ordered CdS0.5Se0.5 [P3m1, No. 156] by DFT-PBE => atomic volume 27.8 Å³/atom
ZrSiO4 [P321, No. 150] by LAK => atomic volume 20.2 Å³/atom [observed: ZrSiO4 (I41/amd): volume = 10.94 Å³/atom (diffraction)]
Si3C2Sn [Cmc21] by DFT (LDA) => atomic volume 13.6 Å³/atom
ordered HfSn0.5Si0.5O4 [Immm, No. 71] by SevenNet-0+D3(BJ) (machine-learned potential) => atomic volume 11.3 Å³/atom
Nb3MoS8 [R3m] by PBE+D3(BJ) => atomic volume 18.0 Å³/atom
vacancy-ordered double perovskite MoCs2Cl6 [Fm-3m, No. 225] by MACE-MPA-0 (machine-learned potential) => atomic volume 34.8 Å³/atom [observed: volume = 29.58 Å³/atom (293 K, diffraction)]
Al4CoLa [Pmma, No. 51] by PET-OMat-S (machine-learned potential) => atomic volume 18.3 Å³/atom [observed: volume = 18.40 Å³/atom (diffraction)]
moncheite (PtTe2) by PBE+D3(BJ)-ATM => atomic volume 24.4 Å³/atom [observed: volume = 24.43 Å³/atom (diffraction)]
Au2AgLi [F222, No. 22] by MACE-MPA-0 (machine-learned potential) => atomic volume 17.1 Å³/atom
Al12Ni2Rh6Ru3Ir [Fmm2, No. 42] by SevenNet-l3i5 (machine-learned potential) => atomic volume 13.3 Å³/atom
ordered Si0.25Ge0.75O2 [C2, No. 5] by DFT-PBEsol => atomic volume 14.7 Å³/atom
ordered NaAgSb2Se3.5S0.5 [Cm, No. 8] by DFT-PBEsol => atomic volume 23.6 Å³/atom
Ti2C [I41/amd] by DFT-PBEsol => atomic volume 13.0 Å³/atom
Sn4Cu3Au [C2/m, No. 12] by PET-OMat-S (machine-learned potential) => atomic volume 20.6 Å³/atom
ordered Sn0.75Si0.25 [P-4m2, No. 115] by DFT-PBEsol => atomic volume 24.1 Å³/atom
NiFe [R-3m, No. 166] by SevenNet-l3i5 (machine-learned potential) => atomic volume 11.3 Å³/atom [observed: NiFe (P4/mmm): volume = 11.49 Å³/atom (diffraction)]
CrAgSeTe [R3m, No. 160] by DFT-PBEsol => atomic volume 26.2 Å³/atom
PdPtGeSi [P21/m, No. 11] by PET-MAD-S 1.6 (machine-learned potential) => atomic volume 15.7 Å³/atom
wurtzite AlAs [P63mc] by DFT-PBE (remark: doubtful) => atomic volume 23.5 Å³/atom [observed: AlAs (F-43m): volume = 22.67 Å³/atom (diffraction)]
ordered InAs0.6Sb0.4 [Imm2, No. 44] by MACE-MPA-0 (machine-learned potential) => atomic volume 32.2 Å³/atom
NaBi3 [P63/mmc] by DFT-PBEsol => atomic volume 29.3 Å³/atom
CrPdSb2 [P-3m1, No. 164] by DFT-PBEsol => atomic volume 20.0 Å³/atom
ScInTa2O8 [Cm] by DFT-PBEsol => atomic volume 12.8 Å³/atom
Hf4CN3 [C2/m, No. 12] by DFT (r2SCAN) => atomic volume 11.7 Å³/atom
rocksalt CaTe [Fm-3m, No. 225] by DFT-PBEsol => atomic volume 31.2 Å³/atom [observed: volume = 31.93 Å³/atom (diffraction)]
ordered PbSe0.5Te0.5 [R-3m, No. 166] by MACE-MPA-0 (machine-learned potential) => atomic volume 32.8 Å³/atom
AlWMo2 [Imm2, No. 44] by PET-MAD-S 1.6 (machine-learned potential) => atomic volume 15.5 Å³/atom
Pb3Se2Te [Immm, No. 71] by DFT-PBEsol => atomic volume 30.1 Å³/atom
Sc5AlN6 [C2/m] by DFT-PBE => atomic volume 11.1 Å³/atom
ordered Cd0.5Zn0.125Hg0.375Se [Cm, No. 8] by DFT-PBE => atomic volume 29.2 Å³/atom
ordered Cd0.8Hg0.2Te0.4Se0.6 [Cm, No. 8] by Stillinger-Weber (force field) => atomic volume 30.1 Å³/atom
W2TaTi [Cmm2, No. 35] by DFT-PBE => atomic volume 16.7 Å³/atom